Computed values

PBEsol+D3(BJ) run on hcp zinc, biaxial ε∥ = +2.4%, (0001) plane finished: average volume per atom = 13.6 Å³/atom [experimental value: unstrained Zn (P63/mmc): volume = 15.21 Å³/atom (diffraction)]
DFT-PBEsol run on cubic BAs [F-43m], -1.6% biaxial strain in the (111) plane finished: average volume per atom = 13.2 Å³/atom [experimental value: unstrained BAs (F-43m): volume = 13.63 Å³/atom (diffraction)]
PET-OMat-S (machine-learned potential) run on AlBP2 [P-4m2], -1.5% biaxial strain in the (110) plane finished: average volume per atom = 15.8 Å³/atom
DFT-PBE run on SrHgO2 [R-3m] finished: average volume per atom = 21.4 Å³/atom [experimental value: SrHgO2 (P3221): volume = 20.14 Å³/atom (diffraction)]
DFT-PBEsol run on Ca3Cl3P [Pm-3m, cubic], biaxial ε∥ = +3%, (001) plane finished: average volume per atom = 26.8 Å³/atom [experimental value: unstrained Ca3Cl3P (Pm-3m): volume = 26.22 Å³/atom (diffraction)]
DFT (LDA) run on γ-TiAl [P4/mmm] finished: average volume per atom = 15.4 Å³/atom
PBE+D3(BJ) run on SSeZn2 [P-4m2, tetragonal], biaxial ε∥ = +3%, (001) plane finished: average volume per atom = 21.4 Å³/atom
DFT (LDA) run on B1 magnesium sulphide finished: average volume per atom = 17.3 Å³/atom [experimental value: volume = 17.61 Å³/atom (diffraction)]
DFT-PBEsol run on zinc-blende AlAs [F-43m] finished: average volume per atom = 22.9 Å³/atom [experimental value: volume = 22.67 Å³/atom (diffraction)]
DFT (r2SCAN) run on rock salt hafnium mononitride, at 20 GPa finished: average volume per atom = 10.9 Å³/atom [experimental value: HfN (Fm-3m) at ambient pressure: volume = 11.53 Å³/atom (diffraction)]
DFT (r2SCAN) run on B2InN2P [P3m1, trigonal] finished: average volume per atom = 11.1 Å³/atom
PET-MAD-S 1.6 (machine-learned potential) run on CSi2 [I-4m2, tetragonal] finished: average volume per atom = 12.8 Å³/atom
DFT-PBEsol run on scheelite-type strontium molybdate finished: average volume per atom = 14.4 Å³/atom [experimental value: volume = 14.64 Å³/atom (298 K, diffraction)]
DFT (r2SCAN) run on Mg3InC [Pm-3m] finished: average volume per atom = 17.8 Å³/atom
rev-vdW-DF2 run on Ga2LiSn [Fm-3m, cubic] finished: average volume per atom = 21.7 Å³/atom
WC run on MgO2Zn [P4/mmm, tetragonal] finished: average volume per atom = 9.6 Å³/atom